Calculated properties

compound & symmetry & case & functional & remark & result & expt. \\
\hline
monoclinic GaIn6P4As3 & Cm & - & r2SCAN & - & unit cell dimension a 7.263 angstrom; lattice constant b 4.194 angstrom; cell length c 24.12 angstrom & - \\
D019 YMg3 & - & substitutional Mn impurity at the Mg site, 1 in 18 & r2SCAN & - & unit cell dimension a 6.654 angstrom; cell length c 5.145 angstrom; mean dopant-site bond length (CN = 12) 3.234 angstrom; change in average atomic volume -1.236 % & - \\
Ga8NP7 & R3 & neutral P-on-Ga antisite (site 1 of 4), 32-atom cell & HSE06 & - & computed maximum gap around the Fermi energy 0.874 eV; computed occupied-unoccupied gap 0.874 eV & - \\
(010)-oriented orthorhombic TiInAgS3 surface & Cmcm & 22.7 Å film & HSE06 & - & ionization energy 4.41 eV & - \\
(11-20)-oriented trigonal Cu3AgTi2 surface & P3m1 & 8.1 Å film & PBEsol & - & surface energy γ 1.47 J/m² & - \\
(110)-oriented tetragonal Cu2PtCo surface & P4mm & 3.8 Å film & PBEsol & - & magnetic moment 0.56 μ_B/atom & - \\
cubic V2Si2O7 & Fd-3m & substitutional Cl impurity at the O site (next to 2 Si), 1 in 28 & HSE06 & doubtful: it includes the strain energy of another functional's geometry & energy of substitution 6.02 eV & - \\
(110)-oriented tetragonal BiNiO4 surface & I41md & 9.5 Å film & r2SCAN & - & E_vac − E_CBM 6.55 eV & - \\
tetragonal In3NSb2 & I-4m2 & - & PBEsol & - & density of electronic states g(E) within roughly 0.4 eV on either side of the Fermi level 0.301 states/eV per atom & - \\
cubic AgPdYMg & F-43m & - & PBEsol & - & density of electronic states g(E) within roughly 0.2 eV on either side of the Fermi level 0.628 states/eV per atom; mean Fermi speed 6.065 10⁵ m/s; G_VRH 20.51 GPa; Hill Young's modulus EH 57.00 GPa; elastic stiffness coefficient c11 113.2 GPa; elastic stiffness coefficient c12 72.40 GPa & - \\
monoclinic GaCo2Y2 & C2/c & - & r2SCAN+rVV10 & - & density of electronic states g(E) within roughly 0.4 eV on either side of the Fermi level 0.749 states/eV per atom; spin polarisation of the electronic states near the Fermi level -20.70 %; largest local spin magnetic moment μ_spin 0.809 μB & - \\
HfZrTa2Se8 & - & sheet & PBEsol & - & density of electronic states g(E) within roughly 0.4 eV on either side of the Fermi level 0.388 states/eV per atom & - \\
monoclinic GaIn3SeS3 & Pm & neutral missing S atom (next to 3 In), 32-atom cell, from the pure elements & LDA & doubtful: it includes the strain energy of another functional's geometry & formation energy 2.46 eV & - \\
monoclinic AlZnLa & C2/m & neutral C in an interstitial position, 24-atom cell & HSE06 & - & density of electronic states g(E) within roughly 0.4 eV on either side of the Fermi level 0.379 states/eV per atom & - \\
cubic barium stannate & - & - & PBEsol & - & atomic volume 14.0 Å³/atom & volume = 13.87 Å³/atom (diffraction) \\
triclinic Cu3Ag17 & P1 & substitutional Li impurity at the Ag site (site 13 of 17), 1 in 34 & r2SCAN+rVV10 & doubtful & density of electronic states g(E) within roughly 0.4 eV on either side of the Fermi level 0.237 states/eV per atom & - \\
rhombohedral Sc8As3SeS4 & R-3m & substitutional P impurity at the As site, 1 in 6 & HSE06 & - & density of electronic states g(E) within roughly 0.4 eV on either side of the Fermi level 0.330 states/eV per atom & - \\
(001)-oriented cubic SnPdS surface & P213 & 9.2 Å film & PET-OMAD-S (machine-learned potential) & - & surface energy γ 0.77 J/m² & - \\
AlPt8 & - & (100) film, about 8 Å thick ({110} on the underlying cubic axes), with Pd for the outermost Pt & HSE06 & - & computed energy band gap 0.00 eV & - \\
ZrHfS2Te2 & - & sheet & r2SCAN & - & ionization energy 5.17 eV & - \\
cubic CoAsS (cobalt sulfarsenide) & P213 & substitutional Se impurity at the As site, 1 in 8 & r2SCAN & - & energy of substitution 0.63 eV & - \\
BaSrMgSi2O7 & P21 & - & mBJ & - & computed energy band gap 7.07 eV & - \\
artroeite (H2PbAlO2F3) & - & neutral missing F atom (next to 1 Al), 36-atom cell & r2SCAN & - & net μ_spin per cell 1 μB; largest local spin magnetic moment μ_spin 0.131 μB & - \\
SrZn3Ga2 & P6/mmm & neutral Sr vacancy, 36-atom cell, from the pure elements & r2SCAN+SOC & doubtful: it includes the strain energy of another functional's geometry & formation energy 2.18 eV & - \\